Computed values

formula; symmetry; system; theory; result; expt.
ScTaCoSi2; C2/m, No. 12; -; PBEsol; volume per atom 14 A^3/atom; -
Mg4Au3In; R-3m, No. 166; -; PBEsol; volume per atom 18 A^3/atom; -
VRuCoGa; F-43m, No. 216; -; PBEsol; magnetic moment 0.2 μB per atom; VRuCoGa (alloy, Pm-3m): saturation moment per atom 0.21 μB (5 K, VSM magnetisation isotherm up to 40 kOe)
Au2CuSb4; R-3m; -; AM05; formation energy from the elements 0.0 eV atom⁻¹; -
HfZr2Zn3; P4/mmm, No. 123; -; PBEsol; average DOS within approximately ±0.4 eV of the Fermi level 0.474 states/eV per atom; -
Mg2PtPd3; Cmmm; +0.75% biaxial strain in the (001) plane; r2SCAN; "longest Pd bond length in the first coordination shell 2.906 Å; εzz (z normal to the (001) plane) -1.161 %"; -
Mn4Co8Sn3Si; R-3m; -; PBEsol; "average DOS within approximately ±0.4 eV of the Fermi level 0.424 states/eV per atom; spin polarization P close to the Fermi level 52.12 %; largest atomic spin magnetic moment 3.160 Bohr magnetons"; -
Cd4ZnS4Te; Imm2, No. 44; -; PET-OMAD-S (machine-learned potential); formation energy from the elements -0.6 eV atom⁻¹; -
Al3GaGe4Se4; Pm, No. 6; -; HSE06+D3; volume per atom 24 A^3/atom; -
Sc4Ir3; R-3m, No. 166; -; PBEsol; bulk modulus B0 139 GPa; -
Sn2HfGeO6; R3, No. 146; on the lattice of Sn2HfSiO6; SCAN; calculated Eg 2.1 eV; -
Sb2O3; P21/m; at 6 GPa; rev-vdW-DF2; calculated Eg 2.3 eV; Sb2O3 (phase not stated) at ambient pressure: band gap 4.2 eV
La3CuPbSe7; P63, No. 173; -; PET-OMat-S (machine-learned potential); "G_VRH 18.83 GPa; Hill-averaged Young's modulus 49.22 GPa; elastic modulus C11 76.92 GPa; elastic modulus C12 29.09 GPa; elastic modulus C13 34.65 GPa; elastic modulus C33 44.65 GPa"; -
La3V2N6; I4/mmm, No. 139; -; SOGGA; average DOS within approximately ±0.4 eV of the Fermi level 0.240 states/eV per atom; -
V4CdO10; Amm2, No. 38; -0.75% uniaxial strain along [001]; HSE06; magnetic moment 0.1 μB per atom; -
InAlS3; R3c, No. 161; +1% biaxial strain in the (0001) plane; PBEsol; "lowest optical phonon frequency at Γ (imaginary shown as negative) 84.39 cm^-1; mean high-frequency relative permittivity 8.378; directionally averaged long-wavelength refractive index 2.894"; -